First-principles data

NaCo3Ru4O12 (space group Im-3) by r2SCAN => formation energy per atom -1.25 eV/atom
MgCoNi (space group Imma) by r2SCAN => relative increase in magnetic moments upon 1% volume expansion 0.67 %
Ti3Bi (space group Cmcm) by r2SCAN => cell volume per atom 18.7 Å^3/atom
Sr₂MnWO₆ (space group C2/c) by r2SCAN => ρ_calc 6.60 g/cm^3, cohesive energy (E_coh) 5.97 eV/atom; vs lab value: Sr2MnWO6 (cubic, (NH4)3FeF6 type, Fm-3m): density 6.59 g/cm³ (calculated from lattice constant)
Na₃In(PO₄)₂ (space group C2/m) by r2SCAN => formation energy per atom -2.38 eV/atom
K₂MoCl₆ (space group C2/m) by r2SCAN+U+rVV10 => cell volume per atom 26.0 Å^3/atom; vs lab value: K2MoCl6 (Fm-3m): volume 26.55 Å³/atom (diffraction)
Na2SrTa2O7 (space group I4/mmm) by r2SCANh => computed minimum direct band gap 3.89 eV, ρ_calc 6.35 g/cm^3, signed distance to the hull of all other phases (positive above) 16 meV atom⁻¹
MnGeO₃ (space group Pm3̄m) by r2SCAN => formation energy per atom -1.53 eV/atom
NbOsAs (space group Pnma) by PBE => net spin moment 0.00 μB per atom
NaMnO₂ (space group Pnma) by r2SCAN+U+rVV10 => cell volume per atom 10.8 Å^3/atom; vs lab value: NaMnO2 (C2/m): volume 10.70 Å³/atom (diffraction)
Hf₃Ni₃Bi₄ (space group I4̄3d) by r2SCAN => ρ_calc 12.91 g/cm^3, signed distance to the hull of all other phases (positive above) 110 meV atom⁻¹, cohesive energy (E_coh) 4.46 eV/atom
Sr₁₂(O₂)₁₃ (space group P1̄) by r2SCAN => cell volume per atom 14.7 Å^3/atom